DFT results

| Crystal | Space group | Case | Theory | Remark | Result | experiment |
|---|---|---|---|---|---|---|
| Zr2PdZn11Ba12S28 | Fmm2 | - | r2SCAN | - | m*_e along the lightest axis 1.80 m_0; effective electron mass m_n* in the direction of largest mass 18.92 m_0; CB to CB+1 separation ΔE at the CBM k-point 0.95 eV; smallest vertical gap to the next band up among states near the conduction band edge 0.87 eV; abs(E_c↑ − E_c↓) 0.00 eV; hole effective mass in the lightest direction 7.98 m_0 | - |
| Cd4GeS6 | Cc | - | the study of doping limits (r²SCAN, against HSE06's band edges) | - | VBM-referenced Fermi energy at the hole-doping limit 0.83 eV; CBM energy minus n-type Fermi-level pinning energy -0.09 eV | - |
| AlAu8Ag2 | C2/m | (111) slab | RPBE | perhaps lowered by a distortion | surface formation energy 0.5 J/m^2 | - |
| ZnMnSnO4 | P4122 | (001) surface | learned potential, on a structure that it relaxed and DFT didn't | - | adsorption energy of NH3 predicted by a machine-learned interatomic potential on its own optimized structure, with no DFT optimization -1.39 eV | - |
| Ta3Ag2 | C2/m | (001) surface | r2SCAN | - | surface formation energy 0.8 J/m^2 | - |
| Ga15AuAs15I | Cm | - | r²SCANh | - | ΔE_f -0.4 eV per atom | - |
| wolframite-type MoMnO4 | - | - | r²SCAN+U | - | volume 11 Å³ per atom | MoMnO4 (C2/m): volume = 14.23 Å³/atom (diffraction) |
| AlTi36N40 | P4 | - | r2SCAN | - | net spin moment 0.0 Bohr magnetons per atom | - |
| Ga2SiSe5 | C2221 | - | r²SCAN+rVV10 | - | net spin moment 0.0 Bohr magnetons per atom | - |
| Ta6HfCu3O19 | P63/m | - | r2SCAN | - | volume 12 Å³ per atom | - |
| Sn2NiCa | Cmcm | - | r2SCAN | - | net spin moment 0.0 Bohr magnetons per atom | - |
| Al7C3N3 | P63mc | - | r2SCAN | - | density ρ 3.09 g/cc; energy relative to competing phases 71 meV/atom; E_coh 5.60 eV per atom | density = 3.046 g/cm³ |
| Al7ZnNb2 | Amm2 | - | r2SCAN | - | volume 16 Å³ per atom | - |
| TcMo16Zn6LiO56 | P1 | - | r2SCAN | the magnetic order is undecided | largest atom-resolved magnetic moment 2.08 μB | - |
| inverse spinel SnCd2O4 | Imma | - | r2SCAN | - | volume 14 Å³ per atom | SnCd2O4 (Pbam): volume = 12.51 Å³/atom (diffraction) |
| Li8Sr3Ca3Si4N12 | P2 | - | PBEsol ΔSCF, scaled to measurement | - | predicted lowest Ce³⁺ 4f → 5d excitation energy 2.37 eV | - |
| YLaO3 | Ibca | (011) slab | r2SCAN | - | surface formation energy 1.1 J/m^2 | - |
| Hf2ScCuN4 | Cmmm | - | r2SCAN | - | volume 12 Å³ per atom | - |
| Al2Co3Ge4 | P-3m1 | - | r2SCAN | - | ΔE_f -0.1 eV per atom | - |
| HfMgSe3 | P6322 | - | r2SCAN | - | net spin moment 0.0 Bohr magnetons per atom | - |
| W12In11CuO48 | C2/m | - | r²SCAN+U | - | density ρ 8.24 g/cc; energy relative to competing phases 22 meV/atom | - |
| Sr7CuIr16O48 | P31m | (0001) surface | r2SCAN | may be polar | surface formation energy 0.8 J/m^2 | - |
| Sn2OHCl2F3 | P1 | - | r²SCAN+rVV10 | - | volume 17 Å³ per atom | - |
| Al3YC3 | Pbca | - | HSE06 | - | computed E_g 0.6 eV | - |